Computed values

- FeTiSnO6 in P21/c, #14: r²SCAN+U+rVV10 volume per atom 12 Å3/atom
- LiNiRhO4 in Imma, #74: r²SCAN+U E_f -1.3 eV/atom
- Fe2Re4O16(S2)·12H2O in P-1, #2: r²SCAN+rVV10 ρ 3.24 g/cm^3, E_coh 4.31 eV/atom
- Li5CuO3 in P3m1, #156: DFT (r2SCAN) E_f -1.6 eV/atom
- ErMo3 in P4/n, #85: DFT (r2SCAN) volume per atom 20 Å3/atom
- Ba6Ni5O15 in R32, #155: r²SCAN+U stabilisation energy of spiral magnetic order with respect to the lowest-energy collinear order 0.0 meV per magnetic atom, angle away from parallel or antiparallel alignment for the spiral's nearest rotating spins 0.00 °, spin-spiral twist rate q 0 ° per nm
- RhSbTe2S in Pnma, #62: hybrid DFT (HSE06) theoretical electronic band gap 0.2 eV
- CuCoIn2Se5 in P21/c: r²SCAN+rVV10 volume per atom 23 Å3/atom
- La2Mo2N5 in P4/mmm, #123: DFT (r2SCAN) magnetic moment per atom 0.0 μB/atom
- Lu2CuFeO5 in R3m, #160: r²SCANh theoretical lowest direct bandgap 1.87 eV, ρ 7.72 g/cm^3, decomposition energy (negative if stable) 37 meV atom⁻¹
- CuGaGeP3 in C2: r²SCAN+rVV10 decomposition energy (negative if stable) 43 meV atom⁻¹, E_coh 3.87 eV/atom, N(EF) 0.13 per eV per atom
- Ca3Hf2Ge in Pm, #6: DFT (r2SCAN) E_f -0.3 eV/atom
- Sr7P2O4 in I4/mmm, #139: DFT (r2SCAN) ρ 3.88 g/cm^3, E_coh 4.51 eV/atom
- MgNi3O6 in Cmmm: DFT (r2SCAN) E_f -1.4 eV/atom
- Hf3Fe3GaGe2 in P-62m: DFT (r2SCAN) E_f -0.5 eV/atom
- Ti3SiO8 in P-421m, #113: r²SCAN+U volume per atom 10 Å3/atom
- MgAuInS2 in C2/m, #12: r²SCAN+rVV10 ρ 6.68 g/cm^3, E_coh 3.82 eV/atom, N(EF) 0.096 per eV per atom
- Mn3InGaAs4 in Cmmm: r²SCAN+rVV10 largest local moment 3.45 Bohr magnetons, saturation magnetic polarisation Js 0.21 T, Fermi-level spin polarization magnitude 2 %, energy of the lowest non-ferromagnetic order relative to the ferromagnetic state -17 meV per magnetic atom
- Ti2NbMn4Al in P4/mmm, #123, double counting: fixed, bands: r2scan, kelvin: 600: r²SCAN+DMFT at 600 K with a fixed double counting percentage of magnetic-ion-derived states at the poorer edge of the DMFT gap Eg, reported as 0 if Eg is zero or set by a wide band 0.00 %
- V2O5 in C2/m: DD-r²SCANH DD-r²SCANH Eg(min. direct) − Eg(fundamental) 0.20 eV
- InSe (indium monoselenide) in I41/a, #88, (101) surface: r²SCAN+rVV10 work function Φ 4.9 eV; vs lab value: InSe (R3m): work function 4.5 eV ((001) face, XPS secondary-electron cutoff)
- monoclinic dinitrogen tetroxide(21-1) surface: r²SCAN+rVV10 γ_surf 0.1 J m⁻²
- Hf2Ga2N in P-1, #2: DFT (r2SCAN) E_f -1.0 eV/atom
- CrRu4Ga2Al in I4mm, #107: DFT (r2SCAN) largest local moment 2.41 Bohr magnetons, saturation magnetic polarisation Js 0.13 T, Fermi-level spin polarization magnitude 55 %, energy of the lowest non-ferromagnetic order relative to the ferromagnetic state 7 meV per magnetic atom
- Pt3AgO in P2/m, #10: DFT (r2SCAN) E_f -0.1 eV/atom
- Ni9Ge in Cmmm, (151) surface: DFT (r2SCAN) γ_surf 1.9 J m⁻²
- TaIr12In3B2 in P-4m2, #115: DFT (r2SCAN) theoretical electronic band gap 0.0 eV
- RbBC8 in Ama2: r²SCAN+rVV10 E_f -0.1 eV/atom
- Nb3As4 in Cm, #8: r²SCAN+rVV10 volume per atom 19 Å3/atom
- AcMnGa3 in Pm-3m, #221: SCAN volume per atom 21 Å3/atom
- InAlS2 in I-4m2, #119: rev-vdW-DF2 ρ 3.77 g/cm^3, decomposition energy (negative if stable) 89 meV atom⁻¹
- ZnNbF6 in Pnma, #62: DFT (r2SCAN) (remark: the magnetic order is undecided) largest local moment 0.50 Bohr magnetons, saturation magnetic polarisation Js 0.00 T, energy of the lowest non-ferromagnetic order relative to the ferromagnetic state 0.0 meV per magnetic atom